crystal	space group	case	theory	remark	result	expt.
Ti5Si3B	P6_3/mcm	-	DFT (r2SCAN)	-	bulk modulus B_0 160 GPa	-
K3V3O8(0001) surface	P-3m1	-	DFT (r2SCAN)	-	E_vac − E_VBM 4.06 eV	-
Tl2MgSiTe4	I-42m	-	DFT (r2SCAN)	-	atomic volume 32.4 Å³ per atom	-
Sc3GeSe2(103) surface	Immm	-	DFT (r2SCAN)	-	electron work function 3.39 eV	-
Cd3TeSe2	P3m1	-	r2SCAN+rVV10	-	shear modulus G 14 GPa; E-modulus 37 GPa	-
InSiS3	P-31m	-	r2SCAN+rVV10	-	atomic volume 21.8 Å³ per atom	-
tetragonal zinc orthotitanate	-	-	DFT (r2SCAN)	-	κ_L along a at room temperature (BTE, r2SCAN) 5.17 W/(m·K); r2SCAN lattice thermal conductivity κ_L in the b direction at room temperature from the phonon Boltzmann equation 5.17 W/(m·K); lattice contribution to the c-axis thermal conductivity at room temperature from Boltzmann transport theory at the r2SCAN level 5.14 W/(m·K); phonon mean free path at 50% cumulative lattice thermal conductivity at room temperature (BTE, r2SCAN) 93.6 nm; κ_L (avg., isotopically pure, 300 K, r2SCAN-BTE) 5.19 W/(m·K); fractional four-phonon contribution to the inverse lifetime of heat-carrying phonons at room temperature from Boltzmann transport theory at the r2SCAN level 9.9 %	-
Na3Co2SbO6	C2/m	-	r2SCAN+U+rVV10	the magnetic order is undecided	net spin moment 0.50 μB/atom	-
Sr3Bi2O(150) surface	Cmcm	-	r2SCAN+rVV10	-	electron work function 3.38 eV	-
Ta2Se9	P-1	-	r2SCAN+rVV10	-	r2SCAN Boltzmann-transport lattice thermal conductivity κ_l along the best-conducting direction at room temperature 3.60 W/(m·K)	-
TiSnO4	I41md	-	DD-RSH-CAM with spin-orbit coupling	-	calculated excess of the smallest direct bandgap over the fundamental bandgap at the DD-RSH-CAM level 0.00 eV	-
Bi6MoO12	R-3	temperature: 900, bands: hse06, doping: 19	Boltzmann transport at a constant relaxation time (r2SCAN's bands fitted to HSE06's, with spin-orbit coupling)	-	thermoelectric power from the band structure alone for 10¹⁹ holes/cm³ at 900 K 520 uV/K; transport effective mass at a hole density of 10¹⁹ cm⁻³ and 900 K 1.59 mₑ; hole Fermi-surface complexity factor (carrier density 10¹⁹ cm⁻³, T = 900 K) 1.3; p-type PF_max (900 K, τ = 10 fs) 30.9 μW/(cm K²); maximum p-type power factor along the best axis at 900 K (τ = 10 fs) 38.3 μW/(cm K²); ratio of the maximum p-type power factor along the best axis to the worst-axis power factor at the same carrier concentration and 900 K 2.4	-
HfGeTe3	Pnma	-	r2SCAN+D4	-	calculated direct band gap 0.31 eV	-
NdYI3	C2/m	-	r2SCAN+rVV10	4f levels left out	calculated energy gap 0.49 eV	-
RuAl3	P4_2/mnm	-	DD-r2SCANH with spin-orbit coupling	-	calculated energy gap 0.46 eV	-
FeSiB	C2/m	-	DFT (r2SCAN)	-	atomic volume 10.0 Å³ per atom	-
TaNiSi	Pnma	-	DFT (r2SCAN)	-	net spin moment 0.00 μB/atom	-
PtSnS	Pca2_1	-	DFT (r2SCAN)	-	E_form -0.66 eV atom⁻¹	-
AgCNO	Cmcm	-	rev-vdW-DF2	-	atomic volume 16.0 Å³ per atom	-
Cu2SiS3	P21/c	-	hybrid DFT (HSE06)	-	calculated direct band gap 2.78 eV	Cu2SiS3 (Cc): band gap = 2.56 eV (powder)
Mn2Pd3	I4/mmm	-	DFT (r2SCAN)	-	bulk modulus B_0 148 GPa	-
Cs2InBr5	Pnma	-	hybrid DFT (HSE06)	-	calculated direct band gap 3.08 eV; calculated band-gap energy (incl. SOC) 3.00 eV	-
Sc4Al4O11	P1	temperature: 300, grain: 20, mass of: Sc, mass: 88.9	Boltzmann equation in r2SCAN, with Sc's mass set to 88.9	-	direction-averaged κ_L (20 nm grains, 300 K, r²SCAN phonon BTE, one element's mass changed) 2.99 W/(m·K)	-
pyrite-type platinum diphosphide	-	-	an optimally tuned hybrid (PBE-based, with a spin-orbit correction)	-	calculated optimally tuned hybrid-functional separation between the lowest direct gap and the fundamental gap 0.48 eV	-